GeSiO4 [I-4m2] by mBJ → computed min. direct gap 5.729 eV
orthorhombic potassium niobate, -2.25% biaxial strain in the (100) plane, other dimensions held by r2SCAN meta-GGA → computed min. direct gap 2.870 eV
InGaO3 [Cm] by PBE0@PBE → computed min. direct gap 3.627 eV; vs expt.: InGaO3 (β-Ga2O3 type, C2/m): band gap = 3.3 eV (approximate)
lead metaantimonate [R-3m], at 1.5 GPa by B3LYP → computed min. direct gap 3.847 eV
Ta2O5 [Pmm2] by HSE06 hybrid DFT → computed min. direct gap 3.982 eV; vs expt.: Ta2O5 (Amm2): band gap = 4.0 eV (powder, diffuse reflectance)
ZnO [F-43m] by GW (G0W0 from PBE) → computed min. direct gap 1.776 eV; vs expt.: band gap = 3.27 eV (zinc blende)
Si2CO6 [C2], +2% uniaxial strain along [010], other dimensions held by HSE06@PBE → computed min. direct gap 8.073 eV
MgZnSeTe [Pmm2], +1% biaxial strain in the (001) plane by DFT (PBEsol) → computed min. direct gap 1.226 eV
Tl2Ga2SeTe3 [Fmm2], +2% biaxial strain in the (100) plane by HSE06 hybrid DFT → computed min. direct gap 0.797 eV
In3AlN4 [Pm], -2.25% uniaxial strain along [010] by HSE06@PBE → computed min. direct gap 1.167 eV
beta-silicon nitride, -1.6% biaxial strain in the (0001) plane by DFT (PBEsol) → computed min. direct gap 4.212 eV; vs expt.: unstrained Si3N4 (cubic spinel, Fd-3m): band gap = 4.8 eV (powder, soft X-ray absorption and emission spectroscopy)
Sn2GeSiO8 [P2/m], -2% biaxial strain in the (001) plane by DFT (PBE) → computed min. direct gap 1.823 eV
Zn3S2Se [P3m1], P3m1 order with 17% unlike pairs by WC → computed min. direct gap 1.590 eV
LaBiIn2O6 [P-3m1], -2.4% biaxial strain in the (0001) plane, other dimensions held by PBEsol0 → computed min. direct gap 4.444 eV
rhombohedral aluminum carbide [R-3m], +3% biaxial strain in the (0001) plane by HSE06 hybrid DFT → computed min. direct gap 2.790 eV
germanium selenide, freestanding sheet, -0.5% biaxial strain in its plane by r2SCAN meta-GGA → computed min. direct gap 2.841 eV
W3MoSe8 [P-6m2], -3% biaxial strain in the (0001) plane by HSE06@PBE → computed min. direct gap 2.118 eV
Sb2SiO5 [Cmc21] by DFT-LDA → computed min. direct gap 2.470 eV
GaB2N2P [P3m1], at 16 GPa by GW (G0W0 from PBEsol) → computed min. direct gap 2.008 eV
C3Si [P-4m2], -1% biaxial strain in the (001) plane by GW (G0W0 from PBE) → computed min. direct gap 2.772 eV
SnPbS2 [P4mm] by rSCAN → computed min. direct gap 0.839 eV
TiSnS2Se2 [P3m1] by PBE+D3(BJ) (remark: doubtful: the gap is so narrow that the bands may be crossed or inverted) → computed min. direct gap 0.266 eV
MgSiN2 [P-6m2] by DFT (PBEsol) (remark: doubtful: the gap is so narrow that the bands may be crossed or inverted) → computed min. direct gap 0.470 eV; vs expt.: MgSiN2 (Pna21): smallest direct gap = 6.35 eV (film, optical transmittance)
Cd2SeTe [P3m1] by B3PW91 → computed min. direct gap 1.161 eV